DFT results

Formula  Space group  Case  Theory  Theoretical smallest valence-to-conduction band gap at the same k-point [eV]  measured
ordered MgS₀.₅Te₀.₅  P3m1  -  DFT (r2SCAN)  2.124  -
ZnSr₂P₂  Ibam  -  DFT (PBE)  1.090  -
CdLi₃Na₃Br₈  C2/m  +1.5% biaxial strain in the (100) plane  HSE06@PBE  4.481  -
AlYN₂  P4/mmm  -  GW (G0W0 from PBE)  0.911  -
SnMgN₂  R3m  on the lattice of MgGeN2  DFT (r2SCAN)  0.670  unstrained SnMgN2 (alloy, Fm-3m): band gap 2.3 eV
ordered In₁.₅Ga₀.₅S₃  R3  -  HSE06@PBE  1.206  -
CuAu-ordered GaSb₀.₅As₀.₅  P-4m2  -  B3LYP  0.904  GaSb0.5As0.5 (alloy, F-43m): band gap 0.81 eV
ordered MoS₁.₅Se₀.₅  -  nanosheet, +0.5% biaxial strain in its plane  GFN1-xTB (tight binding)  1.344  -
ordered GeS₀.₂₅Se₀.₇₅  Pmc2₁  -3% uniaxial strain along [100]  DFT (r2SCAN)  1.030  -
β-Zn2P2O7  C2/m  at 3 GPa  DFT (LDA)  4.488  -
ScInAl2O6  P-3m1  +2% uniaxial strain along [11-20]  DFT (PBEsol)  3.039  -
lithium niobite (NbLiO₂)  -  -  HSE06@PBE  2.380  -
TiZr₂HfO₈  Pm  -2.25% biaxial strain in the (100) plane  DFT (PBEsol)  3.144  -
GeY₂Sb₂Te₇  P3m1  -  GLLB-SC  1.014  -
Ge₂HfTiO₆  Amm2  -  LDA+U  2.548  -
Bi₄PO₄Cl  C2/m  -  hybrid DFT (HSE06)  1.031  -